When CsI [Fm3̄m] is calculated with PBEsol, the low-frequency dielectric constant is 5.5. In the lab, CsI (Pm-3m) shows a static permittivity of 6.54 (290 K). When wurtzite BP [P6₃mc] is calculated with vdW-DF-C09, the calculated smallest direct gap is 2.745 eV. When BP (F-43m) is measured, the smallest direct gap is 4.25 eV (film, photo- and electroreflectance). When TiRu [Pm3̄m] (constrained to the HfRu lattice) is calculated with MACE-MPA-0 (machine-learned potential), the longitudinal wave speed cL in a polycrystal is 5.022 km/s, the transverse wave speed cT in a polycrystalline solid is 2.966 km/s and the elastic Debye temperature θD is 379.9 K. When Ba2MgIrO6 [Fm-3m] (at 5 GPa) is calculated with PBE (remark: not the ground state), the total magnetic moment per atom is 0.26 μ_B/atom. We ran r²SCAN+rVV10 on rock-salt CsF [Fm-3m] and found that its hole conductivity effective mass (directional harmonic mean) is 1.853 mₑ. When Mo₇CrN₈ [P3m1] (biaxial ε∥ = +1.2%, (0001) plane) is calculated with PBEsol, the perpendicular strain ε⊥ along the (0001) normal is -0.760 %. We ran rSCAN on Fe₃Co₃Ga₂C [P4mm] and found that its electronic DOS in a window of about ±0.2 eV centered on the Fermi energy is 0.539 states/eV per atom, its spin polarisation in the vicinity of the Fermi level is -16.75 % and its highest spin magnetic moment among all atomic sites is 2.806 μ_B. We ran HSE06@PBE on LaYAl₂O₆ [P4/mmm] and found that its calculated bandgap energy is 4.86 eV. When CuTaS₃ [Pnma] (biaxial ε∥ = -2%, (001) plane) is calculated with PBEsol, the energy relative to the unstrained structure is 6.375 meV per atom and the mean biaxial stress (tension positive) is -2.634 GPa. When polar orthorhombic ZrO₂ (+0.75% strain applied along the [001] axis) is calculated with rigid-ion Morse (force field), the energy relative to the unstrained structure is 0.854 meV per atom and the axial stress under uniaxial loading (tensile positive) is 3.204 GPa. When CaTiO2Se [P3m1] is calculated with PBE, the bulk modulus is 100 GPa. When Ta4VN5 [P-6m2] is calculated with r²SCAN, the formation enthalpy is -1.32 eV atom⁻¹. We ran SevenNet-l3i5+D3(BJ) (machine-learned potential) on ordered Ga₀.₅Al₀.₅P [P3m1] and found that its bulk modulus is 87 GPa. We ran PBE on a sheet of VSSe and found that its electronic DOS in a window of about ±0.2 eV centered on the Fermi energy is 0.365 states/eV per atom, its spin polarisation in the vicinity of the Fermi level is -10.74 % and its highest spin magnetic moment among all atomic sites is 0.838 μ_B. When Ga₂AlN₃ [P3̄m1] (under 8 GPa) is calculated with PBE, the me* is 0.28 mₑ. When IrPt₇Si₈ [Pm] is calculated with MACE-MPA-0 (machine-learned potential), the bulk modulus is 199 GPa. When Ti₃VO₈ [Cm] is calculated with PBEsol, the bulk modulus is 195 GPa. We ran PBE on Al4AsSb3 [P-4m2] and found that its me* is 0.11 mₑ. When Ti₂NiSi₆ [I4/mmm] is calculated with PET-OMat-S (machine-learned potential), the formation enthalpy is -0.35 eV atom⁻¹. We ran HSE06@PBE on InGaAl₂O₆ [R3] (under 2 GPa) and found that its calculated smallest direct gap is 4.893 eV. We ran r²SCAN+D3(BJ)+SOC on ZrPtS₂Se₂ [P2/m] (remark: doubtful: it includes the strain energy of another functional's geometry) and found that its formation enthalpy is -1.01 eV atom⁻¹. When InGaAl2Sb4 [P-4m2] (+1% uniaxial strain along [110]) is calculated with PBE+D3(BJ) (remark: doubtful: the gap is so narrow that the bands may be inverted), the me* is 0.02 mₑ. When a sheet of GaS (uniaxial strain εxx = -1.6%, x ∥ shortest lattice vector) is calculated with PBEsol, the ionisation energy is 6.27 eV. We ran MACE-MPA-0 (machine-learned potential) on LaCu2 [P6/mmm] and found that its cell volume per atom is 21.1 Å³/atom. In experiments on it, the volume is 20.76 Å³/atom (diffraction). We ran revPBE on Si₄Ge₃C [P4̄3m] (biaxial ε∥ = +3%, (001) plane) and found that its cell volume per atom is 19.6 Å³/atom. We ran PBEsol on AlBP2 [R3m] and found that its crystallographic density Dx is 2.609 g/cm³, its ⟨dNN⟩ is 2.078 Å, its unit-cell edge length a is 3.507 Å, its c-axis length is 17.88 Å and its mean distance between the P site and its first-shell neighbors is 2.135 Å. When ordered HgS₀.₅Te₀.₅ [P3m1] is calculated with Stillinger-Weber (force field), the bulk modulus is 51 GPa. We ran LDA on GeSi₂N₄ [Cc] and found that its me* is 0.61 mₑ. We ran PBEsol on KInCu₂O₄ [Amm2] and found that its electronic DOS in a window of about ±0.2 eV centered on the Fermi energy is 0.341 states/eV per atom. When matlockite PbFCl (ε = -4.5% along [001], all other strain components zero) is calculated with HSE06@PBE, the calculated smallest direct gap is 4.545 eV. As measured, unstrained PbFCl (P4/nmm) has a band gap of 5.2 eV (single crystal, reflection spectroscopy). We ran PBEsol on D022 VPd₃ [I4/mmm] and found that its electronic DOS in a window of about ±0.2 eV centered on the Fermi energy is 0.833 states/eV per atom, its average band velocity magnitude at EF is 2.906 10⁵ m/s, its spin polarisation in the vicinity of the Fermi level is 20.10 % and its highest spin magnetic moment among all atomic sites is 0.321 μ_B. We ran PBE on Hf₃PtS₈ [R3̄m] and found that its lowest optical phonon frequency at Γ (imaginary shown as negative) is -77.96 cm⁻¹.